Simulation summary

compound	symmetry	case	lab value	functional	remark	result
ordered Hf0.5Zr0.5	No. 187	-	-	PBE	-	density of states within about 0.2 eV of the Fermi level 0.906 states/eV per atom; mean Fermi velocity 3.123 10⁵ m/s
MnZnS2	No. 8	-	-	PET-OMat-S (machine-learned potential)	-	formation energy -0.68 eV/atom
ordered Hf0.5Ti0.5O2	No. 7	-	-	r2SCAN	-	hole mass (harmonic mean over directions) 1.246 m_e
Ba2ZrSnO6	Fm-3m	-	BaZr0.5Sn0.5O3 (alloy, Pm-3m): band gap = 4.2 eV (UV-vis diffuse reflectance at room temperature)	PBE	-	theoretical band gap 4.41 eV
NbAs	No. 109	using the NbP cell parameters	NbAs (tetragonal, I41md): bulk modulus = 180 GPa (high-pressure XRD)	SevenNet-l3i5 (machine-learned potential)	-	bulk modulus 284 GPa
GeS2	No. 137	-4.5% (001) biaxial strain	-	PBE+D3(BJ)	without LO-TO splitting	highest zone-center phonon frequency 482 cm-1
CaMnFeP2	I-4m2	+2% biaxial strain in the (001) plane	-	PBEsol	-	strain normal to the (001) plane -1.712 %
alpha-Sn	Fd-3m	-	-	PBE	-	density of states within about 0.2 eV of the Fermi level 0.084 states/eV per atom